- HfSnO$_{3}$ in R3m, rhombohedral, -1.5% (0001) biaxial strain: PET-OMAD-S (machine-learned potential) volume 14 Å³ per atom
- SnZr$_{2}$ in Cmmm, orthorhombic: HSE volume 22 Å³ per atom
- Si$_{2}$CGe in Fmm2, orthorhombic: HSE volume 16 Å³ per atom
- Ga$_{3}$NPSb in P3m1, trigonal: GGA-PBEsol volume 20 Å³ per atom
- MoP in Cmcm: SevenNet-l3i5 (machine-learned potential) volume 16 Å³ per atom [observed: MoP (P-6m2): volume 14.35 Å³/atom (diffraction)]
- HfTi2FeOs2Al6 in Imm2: GGA-PBEsol volume 14 Å³ per atom
- TiTaMoAl in Cmm2: GGA-PBEsol volume 16 Å³ per atom
- La$_{2}$PSb in R-3m, rhombohedral: rev-vdW-DF2 volume 31 Å³ per atom
- FeB-type TiSi in Pnma, -0.5% biaxial strain in the (001) plane: HSE volume 14 Å³ per atom
- IrSbP in P2$_{1}$/c, monoclinic, -3% (001) biaxial strain: r²SCAN+SOC volume 18 Å³ per atom
- AlSr in I4/mmm, tetragonal: GGA-PBEsol volume 29 Å³ per atom
- Sr$_{2}$TeBr$_{2}$ in R-3m, rhombohedral: MACE-MPA-0+D3(BJ) (machine-learned potential) volume 36 Å³ per atom